Calculations on GdCu5 (space group P6/mmm) with r2SCAN meta-GGA yield a computed bandgap energy of 0.00 eV. With DFT (PBEsol), we obtain for CsCl-type RuSc (+1.5% equibiaxial strain in (001)) a computed bandgap energy of 0.00 eV. With HSE06 hybrid DFT, we obtain for marcasite FeS2 (-1% equibiaxial strain in (001)) a computed bandgap energy of 2.23 eV. With DFT (PBE), we obtain for BaCaO6Ti2 (space group P4/mmm) a computed bandgap energy of 1.80 eV. Calculations on a sheet of Sb2Te3 (biaxial strain ε∥ = +2%) with HSE06@PBE yield a computed bandgap energy of 0.87 eV. Calculations on Ge3Si3N8 (space group Cc) with PBE+D3(BJ) yield a computed bandgap energy of 3.50 eV. Calculations on Mg3Ag2Te4 (space group P-43m) with DFT (PBEsol) yield a computed bandgap energy of 0.82 eV. With LAK, we obtain for Pt2Si3Ta (space group Pmc21) a computed bandgap energy of 0.00 eV. With DFT (PBE), we obtain for AgAl3 (space group Cmmm) (under uniaxial strain of +1.6% in the [010] direction) a computed bandgap energy of 0.00 eV. In experiments on unstrained NiSi (Pnma), the band gap is 0 eV (a metal, no gap). With DFT-LDA, we obtain for B31 NiSi (-1.5% equibiaxial strain in (001)) a computed bandgap energy of 0.00 eV. With DFT (PBEsol), we obtain for Hf3N5Nb2 (space group R-3m) (under 3 GPa pressure) a computed bandgap energy of 0.00 eV. With GLLB-SC, we obtain for Al3B5N8 (space group Pmm2) (at 2 GPa) a computed bandgap energy of 6.11 eV. With DFT (PBEsol), we obtain for γ-HTi (space group P42/mmc) (under 7.5 GPa pressure) a computed bandgap energy of 0.00 eV. With HSE03, we obtain for CdPbSeTe (space group P3m1) a computed bandgap energy of 1.04 eV. Calculations on Cu3Fe3Sb2 (space group P-4m2) with DFT (PBE) yield a computed bandgap energy of 0.00 eV. When unstrained Ga0.25Al0.75As (alloy, F-43m) is measured, the band gap is 2.0 eV (300 K, indirect, Schottky barrier photoresponse). With HSE06@PBE, we obtain for ordered Ga0.25Al0.75As (space group Amm2) (-1.2% equibiaxial strain in (100)) a computed bandgap energy of 1.83 eV. Measurements on BaO3Ti (Pm-3m) find a band gap of 3.41 eV (thermal gap from high-temperature equilibrium conductivity (above 600 C), conductivity minimum vs PO2). Calculations on cubic BaO3Ti with GW (G0W0 from PBE) yield a computed bandgap energy of 3.03 eV. Experiment gives CdCr2S4 (spinel, Fd-3m) an optical gap of 1.6 eV (300 K, approximate). With DFT (PBE), we obtain for spinel CdCr2S4 (space group Fd-3m) (spins ferromagnetic) a computed bandgap energy of 0.58 eV. Calculations on AlGaIn2O6 (space group P-6m2) (+0.5% equibiaxial strain in (0001)) with DFT (PBE) yield a computed bandgap energy of 1.57 eV. With AM05, we obtain for InNaO8Re2 (space group I-4) a computed bandgap energy of 1.65 eV. In experiments on SZn (P63mc), the band gap is 3.83 eV (8H). Calculations on 8H-SZn with HSE06@PBE yield a computed bandgap energy of 3.17 eV. With DFT (PBE), we obtain for MnS3Y (space group P63/mmc) a computed bandgap energy of 0.00 eV. Experimentally, unstrained ZrO2 (tetragonal, P42/nmc) has a band gap of 5.8 eV. With SCAN, we obtain for ZrO2 (space group P42/nmc) (-0.75% uniaxial strain along [110]) a computed bandgap energy of 4.71 eV. With HSE06@PBE, we obtain for a sheet of WMoSe4 (+1.6% biaxial strain in its plane) a computed bandgap energy of 1.84 eV. With DFT (PBEsol), we obtain for Al3ScN4 (space group P-43m) (+1.6% uniaxial strain along [110], other dimensions held) a computed bandgap energy of 3.10 eV. With DFT (PBEsol), we obtain for ordered Al0.75In0.25N (space group Pm-3m) a computed bandgap energy of 1.85 eV. With PBE0, we obtain for La2O6PbTi (space group R-3) (under 4.5 GPa pressure) a computed bandgap energy of 3.71 eV. Calculations on a sheet of CdO (biaxial strain ε∥ = -2.4%) with HSE06 hybrid DFT yield a computed bandgap energy of 1.05 eV. Experimentally, PbHfO3 (perovskite, Pbam) has a band gap of 3.4 eV (optical measurement). Calculations on cubic PbHfO3 (space group Pm-3m) (started as Pm-3m) with DFT (PBEsol) yield a computed bandgap energy of 2.40 eV. With r2SCAN meta-GGA, we obtain for Cr2N6NbTa3 (space group Pm) (spin-paired calculation) a computed bandgap energy of 0.00 eV. With DFT (PBEsol), we obtain for ordered W0.5Mo0.5Co3 (space group P-6m2) (-1% equibiaxial strain in (0001)) a computed bandgap energy of 0.00 eV. With PBE0@PBE, we obtain for AlGaIn6N8 (space group Pm) a computed bandgap energy of 1.68 eV.